First-principles data

Formula; Space group; Case; Method; Remark; Result; measured
cubic perovskite CaTiO3; -; -; HSE06+D3; -; calculated bandgap 3.48 eV; CaTiO3 (orthorhombic, Pnma): band gap 3.6 eV
BaGd2ZnO5; Pnma; -; HSEsol; -; "length of lattice vector a 12.352 Å; b 5.709 Å; cell parameter along the c axis 7.089 Å"; a = 7.157, b = 12.494, c = 5.774 Å (orthorhombic green phase (BaY2CuO5 type), (Pbnm setting, x-ray powder Rietveld refinement, on the paper's own axes)
cubic BaF2; Fm-3m, no. 225; -; DFT-PBEsol; -; length of lattice vector a 6.137 Å; a = 6.2 Å (cubic, 300 K)
Ni2SiO4; Fd-3m; -; BLYP; -; local spin moment on Ni 1.56 μB; Ni2SiO4 (Pnma): ordered moment 2.08 μB (for Ni, the larger of two sites' moments, at 2 K, by neutron diffraction, on a powder)
CsCl-type CsI; Pm-3m; -; B3LYP; -; high-frequency dielectric constant 2.86; electronic permittivity 3.03 (CsCl type)
CeMoO4Cl; Pc, no. 7; -; BLYP; -; heat of formation -2.63 eV/atom; -
Ni3TeO6; R3, no. 146; -; HSE06, corrected for spin-orbit coupling; -; calculated bandgap 3.50 eV; optical gap 2.6 eV (roughly, the onset of strong interband transitions, at 4.2 and 300 K, from optical transmittance, on a single crystal)
rock-salt AgF; Fm-3m; -; PET-OMat, harmonic, on a structure that the potential relaxed and DFT didn't; -; zone-center TO phonon frequency 165 1/cm; zone-centre TO phonon 176 cm⁻¹ (low temperature)
KEuGeS4; P21; -; RPBE; -; local spin moment on Eu 6.42 μB; -
TiCl4; P2_1/c, no. 14; -; DFT-r2SCAN; -; crystal cohesive energy 3.79 eV/atom; -
cubic Mg2Ge; -; -; HSE06+D3; -; calculated bandgap 0.48 eV; band gap 0.74 eV (extrapolated to 0 K)
Pb3(B3O7)(NO3); Pnma; -; PBE+D3; -; heat of formation -1.64 eV/atom; -
Ca3Fe2Si3O12; Ia-3d, no. 230; -; RPBE; -; cell volume per atom 11.7 Å³ per atom; volume 10.96 Å³/atom (diffraction)
YbAgGe; P-62m, no. 189; -; HSE06, corrected for spin-orbit coupling; -; heat of formation -0.43 eV/atom; -
NiO; Fm-3m; -; DFT-PBE; -; calculated minimum direct band gap 1.12 eV; NiO (R-3m): band gap 3.5 eV (4 K, optical reflectivity)
NaCl-type LaS; -; -; r2SCAN+rVV10; the same as without the splitting, since it is a metal in r²SCAN+rVV10; highest phonon frequency as q → 0 including the nonanalytic term 264 1/cm; -
Ba2NiWO6; Fm-3m; -; LAK; -; calculated minimum direct band gap 3.40 eV; band gap 3.2 eV (powder, UV-visible diffuse reflectance)
BiCuOSe; P4/nmm; on the r2SCAN structure; DFT-HSE06; -; calculated minimum direct band gap 1.24 eV; -
cubic BSb; -; -; PBE+D3; -; heat of formation 0.35 eV/atom; -
SrB6; Pm-3m, no. 221; using the r²SCAN-relaxed structure; DFT-HSE06; -; calculated minimum direct band gap 0.41 eV; band gap 1.15 eV (cubic hexaboride, single crystal, ARPES)
rhombohedral B4C; -; -; B3LYP; -; "elastic tensor component C33 552 GPa; elastic tensor component C44 166 GPa; elastic tensor component C66 213 GPa"; -
RbOs2O6 beta-pyrochlore; -; -; DFT (LDA); -; heat of formation -1.53 eV/atom; -
C14 YOs2; P63/mmc; -; r2SCAN0; -; magnetic moment per atom 0.12 μB/atom; -
spherocobaltite (CoCO3); -; -; r2SCAN0; -; calculated minimum direct band gap 6.29 eV; -